Calculated properties

When Ti2Li in I4/mmm is calculated with PBEsol, the ρλ figure of merit for basal-plane transport is 14.60 10⁻¹⁶ Ω m² and the ρ_0 × λ (∥ c) is 13.82 10⁻¹⁶ Ω m².

We ran PBEsol on NiAgCu2 in P4/mmm and found that its bulk modulus B_0 is 166 GPa.

When Al3N2P in P3m1 is calculated with PET-MAD-S 1.6 (machine-learned potential), the c44 is 70.70 GPa, the ν_VRH is 0.278, the empirical-model Hv is 11.42 GPa, the longitudinal sound speed in the polycrystalline material is 9.151 km/s, the polycrystalline shear wave velocity is 5.072 km/s and the Debye temperature Θ_D from the average sound velocity is 712.2 K.

We ran PBEsol on zincblende aluminum arsenide ([111] axis strained by +1%, remaining dimensions unchanged) and found that its mean NN distance is 2.463 Å, its shortest As nearest-neighbour distance is 2.463 Å and its first-shell As bond distance (max.) is 2.472 Å.

When hcp Cd in P63/mmc (-0.8% uniaxial strain along [0001]) is calculated with r2SCAN, the room-temperature resistivity is 12.4 μΩ cm. When unstrained Cd (P63/mmc) is measured, the resistivity is 6.8 μΩ cm (polycrystal, 273 K, handbook value).

When zincblende indium phosphide in F-43m (under uniaxial strain of +1% in the [111] direction) is calculated with PBEsol, the volume is 25.5 Å³ per atom. Experiment gives unstrained InP (F-43m) a volume of 25.27 Å³/atom (diffraction).

We ran r2SCAN on Ta2MoN3 in P-6m2 (constrained to the W2MoN3 lattice) and found that its DOS within ~0.2 eV of E_F is 0.345 states/eV per atom.

When AgAl3 in P-6m2 is calculated with PBEsol, the calculated band gap E_g is 0.00 eV.